Calculated properties

According to PBEsol, Na2IrF6 (P-31m) (at 5 GPa) has a density of states within about 0.2 eV of the Fermi level of 0.817 states/eV per atom, a spin polarisation near the Fermi level of -99.07 % and a largest spin moment on one atom of 0.481 μB. At the r²SCAN+D3(BJ) level, C4H9NO2Se (P-1, #2) (uniaxial strain ∥ [010]: -1%) (remark: doubtful) shows a hole mass (harmonic mean over directions) of 2.667 m_e. According to r²SCAN-L, Fe5Ir (Cmmm, #65) (at 7.5 GPa) has a calculated band gap of 0.00 eV. At the LDA level, Cu4NiCd (P4/mmm, #123) (in the Pt4NiCd lattice) shows a density of states within about 0.2 eV of the Fermi level of 0.443 states/eV per atom. At the r2SCAN level, Ti2Pt2In (P4/mbm, #127) shows a reflectance at 589 nm of 56.53 %, an extinction coefficient at 589 nm of 3.458, a refractive index at 193 nm of 1.163 and an extinction coefficient at 193 nm of 2.435. At the PBEsol level, Sr2Ba2Mg2P2BiSb (Cm) shows a volume of 31.8 Å³/atom. According to PBEsol, ZrRuOsAl (F-43m) (on the lattice of ZrRuFeAl) has a density of states within about 0.2 eV of the Fermi level of 0.755 states/eV per atom, a mean Fermi velocity of 4.069 10⁵ m/s, a shear modulus (Hill average) of 111.8 GPa, a Young's modulus (Hill average) of 296.7 GPa, an elastic constant C11 of 425.9 GPa and an elastic constant C12 of 217.0 GPa. At the PET-MAD-S 1.6 (machine-learned potential) level, RbNaAg2Te2 (P-3m1, #164) shows an elastic constant C44 of 11.93 GPa, a Poisson's ratio (Hill average) of 0.264, a longitudinal speed of sound in a polycrystal of 2.887 km/s, a transverse speed of sound in a polycrystal of 1.635 km/s and an elastic Debye temperature of 174.3 K. At the PBEsol level, Ca3Mn2N4 (C2/m, #12) (ISPIN = 1) shows a volume of 12.7 Å³/atom. At the HSE12s level, Ta3Zr2CN4 (P3m1) shows a density of states within about 0.2 eV of the Fermi level of 0.429 states/eV per atom. At the r²SCAN+rVV10 level, CS2 (Pa-3) shows a volume of 26.0 Å³/atom. At the r2SCAN level, NaCl-type gallium(II) telluride shows a bulk modulus of 54 GPa. When GaTe (C2/m) is measured, the bulk modulus is 36.1 GPa (high-pressure diffraction). At the HSE06 level, La4PdO7 (C2/m, #12) shows a shortest distance from Pd to its first shell of neighbours of 2.021 Å and a longest distance from Pd to its first shell of neighbours of 2.023 Å. At the EAM (force field) level, TaMo (Fd-3m, #227) (in the WMo lattice) shows a bulk modulus of 275 GPa. According to vdW-DF-cx, AuBGeS4 (I-4, #82) (in the AgBGeS4 lattice) has a mean electron effective mass of 0.25 m_e. According to HSE12s, Pb4CdSnS6 (P2/m, #10) has a calculated smallest direct gap of 0.264 eV.